cadmium thiogallate (CdGa2S4), uniaxially strained by +1.5% along [100] by PET-MAD-S 1.6 (machine-learned potential) → volume per atom 23 Å3/atom [measured: unstrained CdGa2S4 (I-4): volume 22.37 Å³/atom (diffraction)]
ordered In0.5Ga0.5N (P-4m2) by PBE+D4 → volume per atom 13 Å3/atom
Al5InGa2Sb2As6 (Pm) by MACE-MPA-0 (machine-learned potential) → volume per atom 26 Å3/atom
NiAg (R-3m), uniaxially strained by +1% along [0001] by DFT (PBEsol) → volume per atom 14 Å3/atom
ordered CdS0.5Se0.5 (Cm), Cm ordering, 50% unlike pairs by Stillinger-Weber (force field) → volume per atom 26 Å3/atom
Li6CoPb2 (P-62m) by PET-OMat-S (machine-learned potential) → volume per atom 19 Å3/atom
Ti2CN (R-3m), at 2.5 GPa by DFT (PBEsol) → volume per atom 10 Å3/atom
CrMnP2 (P-3m1) by DFT (PBE) → volume per atom 13 Å3/atom
CsAuBr2Cl (Cm), under 1 GPa by DFT (PBEsol) → volume per atom 30 Å3/atom
GaBNAs (P-6m2), uniaxially strained by +1% along [11-20] by DFT-LDA → volume per atom 16 Å3/atom
Cr (Im-3m) by DFT (r2SCAN) → volume per atom 11 Å3/atom [measured: volume 11.99 Å³/atom (diffraction)]
GeSb2Te4 (I-4m2), at 2 GPa by DFT (PBE) → volume per atom 31 Å3/atom
Cu2CdSiSe4 (I-4) by PET-MAD-S 1.6 (machine-learned potential) → volume per atom 23 Å3/atom
ordered Sn0.125Si0.875 (Pm) by AM05 → volume per atom 22 Å3/atom
TiInO3 (R3c) by DFT-LDA → volume per atom 11 Å3/atom
TaGaSi (P3_212) by PET-OMat-S (machine-learned potential) → volume per atom 16 Å3/atom
TiV2NbO8 (Cmmm) by DFT (PBEsol) → volume per atom 10 Å3/atom
ZrWN2 (P-6m2) by DFT (r2SCAN) → volume per atom 11 Å3/atom
InAg3O2 (Cmme) by DFT (PBEsol) → volume per atom 18 Å3/atom
Y2AlSi2 (Immm), ε_biax = +0.75% in the (001) plane by DFT (r2SCAN) → volume per atom 21 Å3/atom [measured: unstrained Y2AlSi2 (Immm): volume 20.17 Å³/atom (diffraction)]
ordered Si0.5Ge0.5 (Cc), ε_biax = -3% in the (010) plane by Tersoff (force field) → volume per atom 20 Å3/atom
CuZn2O3 (P3m1) by DFT (PBE) → volume per atom 12 Å3/atom
Ti2Ga2SnGe (P4mm), uniaxially strained by +1% along [110] by SevenNet-l3i5 (machine-learned potential) → volume per atom 18 Å3/atom
Li2CuSb (F-43m) by PET-MAD-S 1.6 (machine-learned potential) → volume per atom 16 Å3/atom